Computed values

As measured, Sb2Se3 (orthorhombic, Pbnm setting, Pnma) has an ionisation energy of 5.13 eV ((100) face, XPS valence band edge and secondary electron cut-off). r2SCAN+rVV10 predicts that an ultrathin sheet of rhombohedral Sb₂Se₃ in No. 166 (2 layers thick) has a valence band maximum below the vacuum level of 5.27 eV.